DFT results

rev-vdW-DF2 predicts that a (010)-oriented SrCaZnP2 surface in Cmc21 (thickness t = 8.0 Å) has a VBM depth below vacuum of 2.8 eV.
HSEsol predicts that Zr2MoCu in Fm-3m has an average DOS within approximately ±0.4 eV of the Fermi level of 0.576 states/eV per atom.
MACE-MPA-0+D3(BJ) (machine-learned potential) predicts that La2TaNbO8 in Cm has a formation enthalpy of -3.4 eV atom⁻¹.
PET-OMat-S (machine-learned potential) gives SrNi2Si2N in I4/mmm (remark: without LO-TO splitting) a maximum zone-center phonon frequency (no LO-TO splitting) of 939 cm⁻¹.
GGA-PBEsol predicts that a (110)-oriented TiPdCuIn surface in F-43m (thickness t = 8.9 Å) has an average DOS within approximately ±0.2 eV of the Fermi level of 0.802 states/eV per atom.
PBEsol+D3(BJ) predicts that a 2D slab of ordered In0.5Ga0.5S0.5Se0.5 in P3m1 (N = 4 layers) has a conduction-band effective mass of 0.17 m_e.
HSE06 hybrid DFT gives a (101)-oriented ordered NbW0.2Mo0.8 surface in P4/mmm (thickness t = 12.5 Å) a theoretical energy gap of 0.0 eV.
GGA-PBEsol gives a (0001)-oriented Pd3Ni surface in P63/mmc (thickness t = 8.8 Å) a total magnetic moment per atom of 0.5 μ_B/atom.
GGA-PBEsol gives Ni2Pd4AgBi in P4/mmm a c13 of 148.6 GPa, a c33 of 210.4 GPa, a c44 of 62.12 GPa, a highest phonon frequency at q = 0 for the cell used in the calculation of 215.0 cm⁻¹, a largest atomic spin magnetic moment of 0.318 Bohr magnetons and an energy relative to the composition-weighted average of Pd6AgBi and Ni6AgBi in their P4/mmm forms of 29.97 meV/atom.
PBEsol+DMFT predicts that a neutral Ru vacancy in Ca2MgRuO6 in C2/m (40-atom cell) has a maximum dynamically screened moment of a d shell in the paramagnetic state of 1.404 Bohr magnetons and a maximum instantaneous local moment of a d shell of 2.044 Bohr magnetons.
PBEsol+DMFT predicts that YCo9Si2 in I41/amd has a maximum dynamically screened moment of a d shell in the paramagnetic state of 0.585 Bohr magnetons and a maximum instantaneous local moment of a d shell of 1.503 Bohr magnetons.
DFT-LDA gives the point defect As_Ge (site 6 of 6) in SnSi6CGe6 in Cm (1-in-18 replacement) (remark: doubtful: it includes the strain energy of another functional's geometry) an energy of substitution of -0.1 eV.
GGA-PBEsol predicts that N substituting for O (1-fold site) in a sheet of CuSO4 (1 in 16) (remark: not the ground state) has a theoretical widest band gap in the vicinity of the Fermi level of 3.395 eV and a theoretical gap between the highest occupied and lowest unoccupied levels of 0.163 eV.
Experimentally, Al4C3 (R-3m) has a = 3.338, c = 25.117 Å (D7_1). r2SCAN meta-GGA predicts that rhombohedral aluminum carbide has an a-axis lattice constant of 3.337 angstrom and a c lattice constant of 24.95 angstrom.
r2SCAN meta-GGA gives ordered PbS0.6Te0.4 in R-3m an atomic volume of 30 Å³/atom.
r2SCAN meta-GGA predicts that a (100)-oriented AgZnAsO4 surface in I-4 (thickness t = 12.4 Å) has a surface energy per unit area of 0.7 J/m².
As measured, W0.5Mo0.5Se2 (monolayer, P63/mmc) has an optical gap of 1.57 eV (monolayer, 300 K, photoluminescence). optB86b-vdW predicts that the point defect v_Mo^{×} in ordered W0.5Mo0.5Se2 in R3m (supercell size: 24 atoms) has a theoretical widest band gap in the vicinity of the Fermi level of 0.412 eV and a theoretical gap between the highest occupied and lowest unoccupied levels of 0.000 eV.
HSE06 hybrid DFT gives LiMgRh2Zn2 in P1 (remark: doubtful: it includes the strain energy of another functional's geometry) an energy relative to the composition-weighted average of MgRhZn and LiRhZn in their Amm2 forms of 0.166 meV/atom.
optB88-vdW predicts that the (010) surface of CuMoO4-III in P-1 (4.8 Å film) (remark: not the ground state; doubtful) has a work function φ of 6.8 eV.
r2SCAN meta-GGA gives the point defect Sb_Se in ordered AgIn0.5Ga0.5SeTe in C2 (1-in-8 replacement) an a-axis lattice constant of 8.896 angstrom, a unit-cell edge length b of 11.97 angstrom, a c lattice constant of 6.215 angstrom, an average bond length at the dopant site (4 nearest neighbors) of 2.723 angstrom and an atomic volume change ΔΩ/Ω_0 of 1.065 %.
BLYP predicts that a (010)-oriented Si3Ge2Sn surface in Cm (H-terminated 8.0 Å slab) has an electron affinity (EA) of 3.1 eV.
r2SCAN+D3(BJ)-ATM predicts that a (010)-oriented Bi2SSe2 surface in Pnma (thickness t = 8.1 Å) has a VBM depth below vacuum of 5.8 eV.
r2SCAN meta-GGA gives the point defect v_S^{×} (site 1 of 2) in Pt3TeS2Se3 in P3m1 (supercell size: 36 atoms) an average DOS within approximately ±0.4 eV of the Fermi level of 0.271 states/eV per atom.
HISS predicts that the (110) surface of CrCu8 in I4/mmm (10.8 Å film) (remark: doubtful: it includes the strain energy of another functional's geometry) has a surface energy per unit area of 1.4 J/m².